Calculated properties

Task: estimate the rev-vdW-DF2 result for GaS (gallium(II) sulfide) (C2/m).
Answer: shear modulus (Hill average) 22.50 GPa, Young's modulus (Hill average) 55.31 GPa and Poisson's ratio (Hill average) 0.229

Task: estimate the SevenNet-l3i5+D3(BJ) (machine-learned potential) result for Sb2SnTeSe4 (P1).
Answer: shear modulus (Hill average) 5.05 GPa, Young's modulus (Hill average) 13.18 GPa, highest zone-centre vibration of the computed cell 222.1 cm⁻¹, Poisson's ratio (Hill average) 0.305, longitudinal speed of sound in a polycrystal 1.848 km/s and transverse speed of sound in a polycrystal 0.978 km/s

Task: estimate the PET-OMat-S (machine-learned potential) result for Fe3Co3Ni (I4mm).
Answer: shear modulus (Hill average) 52.53 GPa, Young's modulus (Hill average) 142.6 GPa, elastic constant C11 297.9 GPa, elastic constant C12 55.17 GPa, elastic constant C13 134.4 GPa and elastic constant C33 257.3 GPa

Task: estimate the PET-MAD-S 1.6 (machine-learned potential) result for intermetallic Y2Au2ZnHg2 (Cm).
Answer: shear modulus (Hill average) 25.25 GPa, Young's modulus (Hill average) 68.61 GPa, highest zone-centre vibration of the computed cell 179.2 cm⁻¹, energy of mixing from Y2Au2Zn3 and Y2Au2Hg3 in the C2/m structure 0.375 meV/atom, Poisson's ratio (Hill average) 0.358 and longitudinal speed of sound in a polycrystal 3.172 km/s

Q: What does MACE-MPA-0 (machine-learned potential) give for intermetallic MgSc2Mn (P4/mmm)?
A: The shear modulus (Hill average) is 25.40 GPa, the Young's modulus (Hill average) is 62.21 GPa, the elastic constant C11 is 72.37 GPa, the elastic constant C12 is 10.16 GPa, the elastic constant C13 is 32.38 GPa and the elastic constant C33 is 44.91 GPa.

Task: estimate the MACE-MPA-0 (machine-learned potential) result for intermetallic NbNi (P4/nmm).
Answer: shear modulus (Hill average) 46.36 GPa, Young's modulus (Hill average) 125.9 GPa, elastic constant C11 166.7 GPa, elastic constant C12 136.9 GPa, elastic constant C13 121.2 GPa and elastic constant C33 249.5 GPa
In the lab, NbNi (amorphous) shows a Young's modulus of 129 GPa.

Task: estimate the SevenNet-0 (machine-learned potential) result for the cobalt nickel tin antimonide CoNiSnSb (Pmma).
Answer: shear modulus (Hill average) 36.23 GPa, Young's modulus (Hill average) 99.00 GPa, highest zone-centre vibration of the computed cell 209.6 cm⁻¹, Poisson's ratio (Hill average) 0.366, longitudinal speed of sound in a polycrystal 4.468 km/s and transverse speed of sound in a polycrystal 2.053 km/s

Task: estimate the MACE-MPA-0 (machine-learned potential) result for intermetallic Mn5Al (Cmmm).
Answer: shear modulus (Hill average) 68.80 GPa, Young's modulus (Hill average) 178.3 GPa, Poisson's ratio (Hill average) 0.296, longitudinal speed of sound in a polycrystal 5.693 km/s, transverse speed of sound in a polycrystal 3.065 km/s and elastic Debye temperature 452.6 K

Task: estimate the rigid-ion Morse (force field) result for Ni4SnSiO8 (F-43m).
Answer: shear modulus (Hill average) 60.37 GPa, Young's modulus (Hill average) 160.9 GPa, highest zone-centre vibration of the computed cell 917.5 cm⁻¹, energy of mixing from Ni2SiO4 and Ni2SnO4 in the Fd-3m structure 32.22 meV/atom, Poisson's ratio (Hill average) 0.333 and longitudinal speed of sound in a polycrystal 6.483 km/s

Task: estimate the SevenNet-0 (machine-learned potential) result for the molybdenum chromium ruthenium nitride Mo2CrRuN4 (P3m1) (remark: doubtful: the cell is unstable against strain in DFT).
Answer: shear modulus (Hill average) 86.64 GPa, Young's modulus (Hill average) 239.7 GPa, elastic constant C11 485.8 GPa, elastic constant C12 295.9 GPa, elastic constant C13 221.9 GPa and elastic constant C33 633.6 GPa

Task: estimate the MACE-MPA-0 (machine-learned potential) result for the hafnium gold gallium nitride Hf4AuGaN2 (P-6m2).
Answer: shear modulus (Hill average) 64.91 GPa, Young's modulus (Hill average) 169.7 GPa, elastic constant C11 222.6 GPa, elastic constant C12 85.45 GPa, elastic constant C13 116.6 GPa and elastic constant C33 244.0 GPa

Task: estimate the MACE-MPA-0 (machine-learned potential) result for intermetallic NiAgAl3 (R3m).
Answer: shear modulus (Hill average) 31.75 GPa, Young's modulus (Hill average) 85.68 GPa, elastic constant C11 132.7 GPa, elastic constant C12 78.05 GPa, elastic constant C13 69.33 GPa and elastic constant C33 155.8 GPa

Task: estimate the DFT-PBEsol result for the mercury arsenide HgAs2 (P-3m1).
Answer: shear modulus (Hill average) 17.57 GPa, Young's modulus (Hill average) 46.09 GPa, elastic constant C11 86.82 GPa, elastic constant C12 20.06 GPa, elastic constant C13 32.89 GPa and elastic constant C33 40.93 GPa

Q: What does PET-OMat-S+D3(BJ) (machine-learned potential) give for Mg2TiGeN4 (Pmn21)?
A: The shear modulus (Hill average) is 67.02 GPa, the Young's modulus (Hill average) is 174.5 GPa, the highest zone-centre vibration of the computed cell is 762.5 cm⁻¹, the Poisson's ratio (Hill average) is 0.302, the longitudinal speed of sound in a polycrystal is 7.809 km/s and the transverse speed of sound in a polycrystal is 4.159 km/s.

Q: What does HSE12 give for Mg6TeSe5 (C2/m)?
A: The shear modulus (Hill average) is 42.85 GPa, the Young's modulus (Hill average) is 104.9 GPa, the highest zone-centre vibration of the computed cell is 328.4 cm⁻¹, the energy of mixing from MgSe and MgTe in the Fm-3m structure is 18.23 meV/atom, the Poisson's ratio (Hill average) is 0.225 and the longitudinal speed of sound in a polycrystal is 5.271 km/s.

Task: estimate the DFT-r2SCAN result for intermetallic Ti3RhIr8 (P2/m).
Answer: shear modulus (Hill average) 177.7 GPa, Young's modulus (Hill average) 448.1 GPa, Poisson's ratio (Hill average) 0.261, longitudinal speed of sound in a polycrystal 5.627 km/s, transverse speed of sound in a polycrystal 3.202 km/s and elastic Debye temperature 437.2 K

Task: estimate the rigid-ion Morse (force field) result for SrTiO3 (R3m) (remark: doubtful).
Answer: shear modulus (Hill average) 96.39 GPa, Young's modulus (Hill average) 243.0 GPa, elastic constant C11 255.1 GPa, elastic constant C12 125.9 GPa, elastic constant C44 126.1 GPa and Poisson's ratio (Hill average) 0.260
Measurements on SrTiO3 (Pm-3m) find a Young's modulus of 285 GPa and a Poisson's ratio of 0.237. Measurements on SrTiO3 (perovskite, cubic, Pm-3m) find a shear modulus of 116.78 GPa (298 K, Hill average of single-crystal constants, ultrasonic pulse).

Task: estimate the MACE-MPA-0 (machine-learned potential) result for intermetallic CaZnIn4 (Cmcm).
Answer: shear modulus (Hill average) 11.02 GPa, Young's modulus (Hill average) 29.99 GPa, Poisson's ratio (Hill average) 0.360, longitudinal speed of sound in a polycrystal 2.863 km/s, transverse speed of sound in a polycrystal 1.338 km/s and elastic Debye temperature 152.6 K

Q: What does DFT-r2SCAN give for the cesium calcium zinc selenide Cs2CaZn2Se4 (C2/m)?
A: The shear modulus (Hill average) is 17.02 GPa, the Young's modulus (Hill average) is 42.35 GPa, the Poisson's ratio (Hill average) is 0.244, the longitudinal speed of sound in a polycrystal is 3.292 km/s, the transverse speed of sound in a polycrystal is 1.914 km/s and the elastic Debye temperature is 203.7 K.

Task: estimate the DFT-PBEsol result for the gallium bismuth telluride GaBiTe2 (R-3m).
Answer: shear modulus (Hill average) 29.39 GPa, Young's modulus (Hill average) 70.46 GPa, elastic constant C11 76.58 GPa, elastic constant C12 13.06 GPa, elastic constant C13 27.79 GPa and elastic constant C33 60.11 GPa

Q: What does DFT-HSE06 give for Li3Hg2In3Se6S2 (P1)?
A: The shear modulus (Hill average) is 16.11 GPa, the Young's modulus (Hill average) is 42.43 GPa, the energy of mixing from Li3Hg2In3Se8 and Li3Hg2In3S8 in the P-4 structure is 2.189 meV/atom, the Poisson's ratio (Hill average) is 0.317, the longitudinal speed of sound in a polycrystal is 3.408 km/s and the transverse speed of sound in a polycrystal is 1.765 km/s.

Task: estimate the DFT-PBEsol result for the potassium mercury chloride K2HgCl4 (C2/m).
Answer: shear modulus (Hill average) 8.39 GPa, Young's modulus (Hill average) 21.98 GPa, Poisson's ratio (Hill average) 0.310, longitudinal speed of sound in a polycrystal 2.953 km/s and transverse speed of sound in a polycrystal 1.548 km/s

Q: What does MACE-MPA-0 (machine-learned potential) give for intermetallic Mo3Ru2Ni (P-6m2)?
A: The shear modulus (Hill average) is 71.65 GPa, the Young's modulus (Hill average) is 197.7 GPa, the elastic constant C11 is 378.3 GPa, the elastic constant C12 is 246.1 GPa, the elastic constant C13 is 202.6 GPa and the elastic constant C33 is 410.6 GPa.

Task: estimate the PET-OMAD-S+D3(BJ) (machine-learned potential) result for AlGeP (P3m1).
Answer: shear modulus (Hill average) 41.95 GPa, Young's modulus (Hill average) 107.1 GPa, elastic constant C11 144.1 GPa, elastic constant C12 52.64 GPa, elastic constant C13 42.45 GPa and elastic constant C33 155.5 GPa